We ran PBEsol on InAlPSb (space group #115) (-1% strain applied along the [100] axis) (remark: without LO-TO splitting) and found that its highest phonon wavenumber at q = 0 (without LO–TO splitting) is 374 cm-1.
When TaNb₂CN₂ (space group #156) is calculated with PBEsol, the a-axis length is 2.963 Å, the length of lattice vector c is 8.553 Å, the density is 10.39 g/cm³, the average distance from each atom to its closest neighbor is 2.214 Å, the shortest Nb–neighbor distance in the first coordination shell is 2.205 Å and the largest Nb–ligand distance in the first coordination shell is 2.252 Å.
Measurements on unstrained Cu (Fm-3m) find a volume of 11.79 Å³/atom (293 K, diffraction). We ran PBEsol on hcp Cu (space group P63/mmc) (-2.4% biaxial strain in the (11-20) plane) and found that its volume is 11.1 Å³ per atom.
When Mo₃Nb₃Al₂C₄ (space group #164) (-1.5% uniaxial deformation along [112̄0], cell otherwise fixed) is calculated with PBE, the N(E) within ~0.4 eV of EF is 0.484 states/eV per atom, the E_strain is 3.885 meV/atom and the uniaxial tensile stress (negative in compression) is -6.244 GPa.
We ran LDA on Cs2RbBiF6 (space group Fm-3m) and found that its wavenumber of the lowest-lying optical phonon at the Brillouin zone centre (negative if imaginary) is -97.34 cm-1.
When MnZnS₂ (space group #8) (under biaxial strain of -2% in the (010) plane) is calculated with r2SCAN, the max. atomic spin moment ms is 4.093 Bohr magnetons.
When TaTi₃O₈ (space group #65) is calculated with PBE, the heat of formation is -2.98 eV/atom.
We ran PBE on AlInGa₄As₆ (space group #8) (under biaxial strain of +1.2% in the (001) plane) and found that its volume is 25.5 Å³ per atom.
When BaSr₂Sn₃O₉ (space group #123) is calculated with PBE, the a-axis length is 4.126 Å, the length of lattice vector c is 12.38 Å, the density is 6.407 g/cm³ and the average distance from each atom to its closest neighbor is 2.226 Å.
We ran HSE06 on a two-dimensional (2D) nanosheet of Sn₃Ge₅S₄Se₄ (remark: doubtful) and found that its ionisation energy is 4.79 eV.
When Rb₂Ge₂Cl₃I₃ (space group #47) is calculated with PET-OMat-S (machine-learned potential), the heat of formation is -1.15 eV/atom.
When Pb₂CGe (space group #8) is calculated with PBE, the mean first-shell distance at the Pb site is 2.526 Å.